In the lab, W10O29 (P2/m) shows a volume of 13.67 Å³/atom (diffraction). r2SCAN+U gives Magnéli phase W₁₀O₂₉ a V/N of 13.8 Å³/atom.
r2SCAN+rVV10 predicts that the neutral O vacancy in orthorhombic InNbTeO₅(TeO₃) (Pca2₁) has a ΔM_tot per vacancy of 0.00 μB.
r²SCAN gives the tetragonal Cu₃Au₄ (103) surface (I4/mmm) a γ_surf of 1.19 J m⁻².
r2SCAN+rVV10 gives monoclinic Zn₃Se₂S (Cc) a formation energy of -0.87 eV per atom.
r2SCAN+rVV10 predicts that orthorhombic Sr₂Ni₂GeN (Immm) (remark: the magnetic order is undecided) has a maximum magnetic moment on an individual atom of 0.35 μB, a saturation magnetic polarisation J_s of 0.11 T, an abs(P(E_F)) of 47 % and an energy advantage of parallel spin alignment over the best alternative arrangement of 1 meV per magnetic atom.
Measurements on TiGe (orthorhombic, Pmm2) find a density of 5.86 g/cm³. r²SCAN predicts that orthorhombic TiGe (Pnma) has a calculated density of 6.28 g/cm^3, a cohesive energy of the solid of 4.91 eV per atom and a DOS at the Fermi level of 0.218 per eV per atom.
r2SCAN+rVV10 predicts that orthorhombic Na₄P₂Se₆ (Cmce) has a calculated density of 3.40 g/cm^3, a formation energy with respect to competing phases of -25 meV per atom and a cohesive energy of the solid of 3.16 eV per atom.
r2SCAN+U gives monoclinic Ti₂VO₄ (C2/m) a formation energy of -2.84 eV per atom.
r2SCAN+rVV10 gives orthorhombic vanadium(III) oxide chloride (VOCl) (Pmmn) a modulus of elasticity in shear of 29 GPa and a Young's modulus of 71 GPa.
DD-RSH-CAM predicts that CaAlO(BO3) (Ccc2) has a calculated DD-RSH-CAM direct–fundamental gap difference E_g,dir − E_g of 0.00 eV.
r2SCAN+rVV10 predicts that monoclinic Sc₂Ti₃Si₄ (P2₁/c) has a bulk modulus B of 132 GPa.
HSE predicts that tetragonal HoAgTe₂ (P4̄2₁m) (remark: 4f levels left out) has a calculated band gap of 1.43 eV.